{"formula": "Pt6SiGe2", "sg": "P-6", "xc": "SevenNet-0 (machine-learned potential)", "maximum zone-centre vibrational frequency of the computational cell [cm⁻¹]": 363.4}
{"formula": "Cs2PtCl6", "sg": "Fm-3m", "xc": "MACE-MPA-0 (machine-learned potential)", "average volume per atom [A^3/atom]": 34.0, "experiment": "volume = 29.35 Å³/atom (diffraction)"}
{"formula": "WMoSi4", "sg": "C2/m", "xc": "PBEsol", "minimum atomic pair distance r_min [Å]": 2.585}
{"formula": "Ga2Al2As3Sb", "sg": "R3m", "xc": "PET-OMat-S (machine-learned potential)", "bulk elastic modulus [GPa]": 57}
{"formula": "rock-salt GaN", "sg": "Fm-3m", "case": "(001) surface, 12.7 Å film", "xc": "PBEsol", "average nearest-neighbor distance ⟨dNN⟩ [Å]": 2.095, "slab thickness between the outermost nuclei [Å]": 10.57, "minimum atomic pair distance r_min [Å]": 2.065}
{"formula": "HfNbS4", "sg": "P-3m1", "xc": "r²SCAN+D3(BJ)", "length of lattice vector a [Å]": 3.502, "c [Å]": 11.72}
{"formula": "TiIn", "sg": "Imma", "xc": "WC", "remark": "doubtful: it includes the strain energy of another functional's geometry", "enthalpy of mixing ΔH_mix with respect to pure P63/mmc titanium and P63/mmc indium [meV per atom]": -147.6}
{"formula": "W3MoSe4Te4", "sg": "Pm", "case": "neutral antisite tungsten on the tellurium sublattice (W_Te) (site 4 of 4), 24-atom cell", "xc": "PBEsol0", "calculated largest eigenvalue gap in the neighborhood of the Fermi level [eV]": 0.910, "calculated E_LUMO − E_HOMO [eV]": 0.910}
{"formula": "cubic InN", "xc": "PET-OMat-S+D3(BJ) (machine-learned potential)", "arithmetic mean of the Voigt and Reuss shear moduli [GPa]": 54.53, "E_VRH [GPa]": 143.0, "elastic stiffness constant C11 [GPa]": 167.7, "elastic stiffness constant C12 [GPa]": 105.7, "elastic stiffness constant C44 [GPa]": 79.64, "νH": 0.311}
{"formula": "FeCoB2", "sg": "Pmc21", "xc": "PBEsol", "mean density of states in a window of roughly ±0.2 eV centred on EF [states/eV per atom]": 0.573, "degree of spin polarisation around EF [%]": -65.04, "largest atomic spin magnetic moment [Bohr magnetons]": 0.998}
{"formula": "ordered Hf0.2Ti0.8N", "sg": "R-3m", "case": "phosphorus-on-nitrogen substitution (P_N) (site 2 of 3), 1 in 20", "xc": "r2SCAN", "mean density of states in a window of roughly ±0.4 eV centred on EF [states/eV per atom]": 0.393}
{"formula": "Pt3Ag2", "sg": "C2/m", "case": "cadmium-on-silver substitution (Cd_Ag), 12.5% Cd", "xc": "r2SCAN", "mean density of states in a window of roughly ±0.4 eV centred on EF [states/eV per atom]": 0.743}
{"formula": "defect chalcopyrite ZnGa2Te4", "sg": "I-4", "case": "indium-on-gallium substitution (In_Ga) (site 1 of 2), 1 in 10", "xc": "MACE-MPA-0 (machine-learned potential)", "energy of substitution [eV]": 0.04}
{"formula": "TiCoNi2Al2", "sg": "Amm2", "case": "neutral Al vacancy (next to 4 Al, 4 Co, 4 Ni and 2 Ti), 24-atom cell", "xc": "PBE", "mean density of states in a window of roughly ±0.4 eV centred on EF [states/eV per atom]": 0.700}
{"formula": "Sn2ScBiSb2Te8", "case": "atomically thin sheet", "xc": "optB88-vdW", "mixing energy relative to isostructural SnBiSbTe4 and SnScSbTe4 sheets [meV per atom]": 3.018}
{"formula": "CdSbSe3", "case": "sheet", "xc": "LDA", "EA [eV]": 4.91}